Simulation summary

With hybrid DFT (HSE06), we obtain for AlCoRuNb (Pmmm) a magnetic moment per atom of 0.28 Bohr magnetons per atom.

Calculations on Rb2Pt4SeS5 (Cm) with DFT (r2SCAN) (remark: doubtful: two programs disagree under PBEsol) yield an orientationally averaged effective hole mass (harmonic average) of 1.273 m0.

With hybrid DFT (HSE06), we obtain for ordered Cd0.25Hg0.75Te (Pmn2_1) (biaxial ε_∥ = -0.75%, (001) plane) a calculated band gap E_g of 0.33 eV.

With DFT-PBEsol, we obtain for Mn2Ir2Co2GaSi (P-4m2) a B_0 of 243 GPa.

With PBEsol+SOC, we obtain for Ru2DySi2 (I4/mmm) a magnetic moment per atom of 0.94 Bohr magnetons per atom.

Calculations on ScLuC3N6 (Cm) with PET-OMat-S (machine-learned potential) yield a volume per atom of 11.7 Å³ per atom.

Calculations on ordered PbCd0.5Zn0.5Se2 (Pm) with DSH yield a calculated band gap E_g of 2.27 eV.

Calculations on Ti2VTaSe8 (P-1) (at the lattice parameters of TaVSn2Se8) with rVV10 yield a density of states within about 0.4 eV of the Fermi energy of 0.630 states/eV per atom, a spin polarisation of the electronic states near the Fermi level of 50.17 % and a largest single-site spin moment (m_max) of 1.796 μB.

With B3LYP, we obtain for MnLa2ZnO6 (R-3) a calculated band gap E_g of 3.78 eV.

Calculations on Ga2Sc (Cmcm) with DFT (r2SCAN) yield a volume per atom of 18.4 Å³ per atom. Experimentally, Ga2Sc (Imma) has a volume of 18.06 Å³/atom (diffraction).

With DFT (r2SCAN), we obtain for ordered Cu2Zn0.5Hg0.5GeSSe3 (Cm) (biaxial ε_∥ = -1.5%, (001) plane) a strain energy per atom of 3.933 meV atom⁻¹ and a mean in-plane stress σ_∥ (positive = tensile) of -1.851 GPa.

With MACE-MPA-0 (machine-learned potential), we obtain for GePb3 (Pmmn) a B_0 of 28 GPa.

Calculations on In2Ca6O (Fm-3m) (biaxial ε_∥ = +1%, (110) plane) with SevenNet-0 (machine-learned potential) yield a volume per atom of 28.9 Å³ per atom.

Calculations on ordered Hf0.5Zr0.5S0.25Se1.75 (P3m1) with PBEsol0 yield a calculated band gap E_g of 1.63 eV.

Calculations on ordered Sc4Pt2CuZn0.5Cd0.5 (P2/m) (biaxial ε_∥ = -0.8%, (001) plane) with DFT (r2SCAN) yield a distance from platinum to the furthest atom in its first coordination sphere of 3.329 Å and an out-of-plane strain normal to (001) of 0.755 %.

With DFT (LDA), we obtain for AuC6F5 (Cmcm) a volume per atom of 12.3 Å³ per atom.

With DFT-PBEsol, we obtain for Al6GaSb4As3 (R3m) (under biaxial strain of +3% in the (0001) plane, other dimensions fixed) a strain energy per atom of 19.86 meV atom⁻¹ and a mean in-plane stress σ_∥ (positive = tensile) of 3.788 GPa.

With CHGNet 0.3.0 (machine-learned potential), we obtain for Al3Rh5 (Cmmm) (biaxial ε_∥ = +2%, (010) plane) a strain energy per atom of 6.622 meV atom⁻¹ and a mean in-plane stress σ_∥ (positive = tensile) of 3.827 GPa.

With DFT (r2SCAN), we obtain for ordered W1.5Mo0.5CuCo5 (P4/mmm) (P = 5 GPa) (remark: doubtful: a reported test of magnetic order or of stability may not show what is said of it) a largest single-site spin moment (m_max) of 1.633 μB.

Calculations on AlW4Mo5 (P4/mmm) with PBEsol+DMFT yield a highest long-lived on-site d-electron moment in the paramagnetic (PM) phase of 0.178 μB, a largest instantaneous d-electron local moment of 1.748 μB and a quasi-particle mass in units of the bare band mass of 1.100.

With DFT (LDA), we obtain for AlIn2AsN4 (Pm) (remark: doubtful: the gap is so narrow that the bands may be crossed or inverted) a calculated minimum direct band gap of 0.639 eV.

With rVV10, we obtain for MoNbHfS6 (R3) (remark: not the ground state) an elastic tensor component C44 of 14.77 GPa and a largest single-site spin moment (m_max) of 0.896 μB.

With DFT (r2SCAN), we obtain for ZrAuIn (P-42m) a calculated band gap E_g of 0.00 eV.

Calculations on FeRuSrO6 (P-31c) with B3LYP yield a magnetic moment per atom of 0.67 Bohr magnetons per atom.

With DFT-PBEsol, we obtain for Mg3TeSe2 (Immm) (biaxial ε_∥ = -1%, (010) plane) an orientationally averaged effective hole mass (harmonic average) of 0.433 m0, a strain energy per atom of 1.931 meV atom⁻¹ and a mean in-plane stress σ_∥ (positive = tensile) of -1.392 GPa.

With WC, we obtain for InAl2GaAs2P2 (Cm) a calculated minimum direct band gap of 0.888 eV.

With GFN1-xTB (tight binding), we obtain for B8P6SbAs (Amm2) (-2.4% uniaxial strain along [001]) an average electron effective mass of 0.50 m0.

With DFT (LDA), we obtain for NbKO3 (Pm-3m) ([001] axis strained uniaxially by +1%) a strain energy per atom of 1.598 meV atom⁻¹ and a longitudinal stress in uniaxial tension (+) or compression (−) of 4.082 GPa.

Calculations on Mn2CrI6 (C2/m) (biaxial ε_∥ = +1%, (001) plane) with hybrid DFT (HSE06) yield a calculated band gap E_g of 1.99 eV.

Calculations on V2Se3 (P-31c) (at the lattice parameters of Cr2Se3) with PBEsol+DMFT yield a highest long-lived on-site d-electron moment in the paramagnetic (PM) phase of 2.103 μB and a largest instantaneous d-electron local moment of 2.516 μB.

With evGW0@r2SCAN, we obtain for beta-SbO2 (C2/c) a calculated band gap E_g of 4.13 eV. In the lab, SbO2 (Pna21) shows a band gap of 3.26 eV (powder, UV-vis absorption at room temperature).

Calculations on Mg5Ag (I4/mcm) with HSEsol yield a volume per atom of 22.3 Å³ per atom.